Simulation summary

Crystal, Space group, Case, Theory, Remark, Result, experiment
CaSiN2, I-42d, -, GGA-PBEsol, -, static dielectric constant 14.8, -
hafnium zirconium oxide Hf3ZrO8, I-42m, -, r²SCAN, without LO-TO splitting, highest zone-center phonon 718 cm⁻¹, -
In4AlP4Sb, Imm2, biaxially strained by -3% in the (001) plane, LAK, -, volume 26.4 Å³ per atom, -
Co2Pd2Ni, I4mm, -, r²SCAN, -, density of states within about 0.2 eV of the Fermi level 0.919 states/eV per atom; spin polarisation near the Fermi level -65.04 %; largest spin moment on one atom 2.104 μB; orbital moment of the most magnetic element 0.094 μB, -
LaCdPS, R-3m, -, r²SCAN, -, bulk modulus 64 GPa, -
ZnIn4P4Te, R3m, -, SevenNet-0 (machine-learned potential), -, elastic constant C44 21.10 GPa; Poisson's ratio (Hill average) 0.297; longitudinal speed of sound in a polycrystal 4.255 km/s; transverse speed of sound in a polycrystal 2.284 km/s; elastic Debye temperature 253.0 K, -
niobium sulfide NbS, P-6m2, biaxially strained by -1% in the (10-10) plane, BEEF-vdW, -, volume 15.5 Å³ per atom, unstrained NbS (P-6m2): volume 15.55 Å³/atom (diffraction)
Ti-Co compound TiCo, Pm-3m, "ε_[111] = -3.6%, uniaxial", HSE, -, density of states within about 0.2 eV of the Fermi level 0.306 states/eV per atom; spin polarisation near the Fermi level 57.02 %, -
Sr2HfNiO6, P4/mmm, -0.75% biaxial strain in the (110) plane, HSE, -, computed band gap 0.00 eV, -
HfZrV6Ge4, Amm2, -, r²SCAN, -, density 7.800 g/cm³; mean distance to the nearest neighbour 2.590 Å; lattice constant a 5.120 Å; lattice constant b 5.120 Å; lattice constant c 14.06 Å; mean distance from the V site to its first shell of neighbours 2.592 Å, -
Ba3SrGe2O8, Amm2, "[100], [010] shear strain component = +3%", GGA-PBEsol, -, computed smallest direct gap 2.674 eV, -
Hf-Co-Pd compound Hf2CoPd9, P4/mmm, -, PET-OMat-S (machine-learned potential), -, bulk modulus 164 GPa, -
Pb5MgSe3S3, P4/mmm, -, r²SCAN, -, elastic Debye temperature 200.9 K, -
Fe7Pd, Pmmm, -, rVV10, -, density of states within about 0.2 eV of the Fermi level 0.970 states/eV per atom; spin polarisation near the Fermi level -21.82 %; shear modulus (Hill average) 65.36 GPa; Young's modulus (Hill average) 172.9 GPa; largest spin moment on one atom 2.854 μB; magnetocrystalline anisotropy (positive for an easy axis) 0.014 meV/atom, -
o-SiP, -, -, r2SCAN+rVV10, doubtful: it includes the strain energy of another functional's geometry, formation energy -0.17 eV per atom, formation enthalpy -61.9 kJ/mol (298 K)
Ti-In compound Ti5In3, Cmmm, -, LDA, -, volume 17.4 Å³ per atom, -
Al2In2NPAs2, C2, -, r²SCAN, -, volume 21.1 Å³ per atom, -
ScHfNO2, I212121, -, MACE-MPA-0 (machine-learned potential), -, lowest optical phonon at the zone centre (negative if imaginary) -33.47 cm⁻¹, -
barium cobalt silver nitride Ba2CoAgN, P4/mmm, -, PET-OMat-S (machine-learned potential), -, lowest optical phonon at the zone centre (negative if imaginary) 47.96 cm⁻¹, -
Fr2AsOF5, I4mm, "ε_[110] = -0.8%, uniaxial", HSE, doubtful, hole mass (harmonic mean over directions) 2.820 m_e, -
NbW3S3Se5, P3m1, -, v2-sregTM, -, density of states within about 0.4 eV of the Fermi level 0.249 states/eV per atom, -
magnesium aluminum hafnium oxide MgAl2HfO6, R3, -, SevenNet-l3i5 (machine-learned potential), -, bulk modulus 179 GPa, -
Pb5SSe2Te2, R-3m, "ordering with R-3m symmetry, 43% of pairs unlike", r²SCAN, doubtful, hole mass (harmonic mean over directions) 0.144 m_e, -
MgGeIn2Ga2O8, Cm, -, SevenNet-0 (machine-learned potential), doubtful: it relaxed to a cell whose proportions differ from the given one's by over 8%, bulk modulus 116 GPa, -